## hexagonal gallium nitride GaN (P63/mmc)
PBE+rVV10L results
theoretical smallest direct gap: 1.617 eV
lab value: GaN (wurtzite, P63mc): band gap = 3.51 eV (2 K)

## orthorhombic cobalt nickel silicide Co2NiSi6 (Immm), at 15 GPa
LDA results
density of states within about 0.2 eV of the Fermi level: 0.199 states/eV per atom

## rhombohedral ordered AlP0.5Sb0.5 (R3m), at 2 GPa
PBEsol results
remark: without LO-TO splitting
highest zone-center phonon: 428 cm⁻¹

## Pb2HfTiO6 (P4/mmm)
PBE results
hole mass (harmonic mean over directions): 0.464 m_e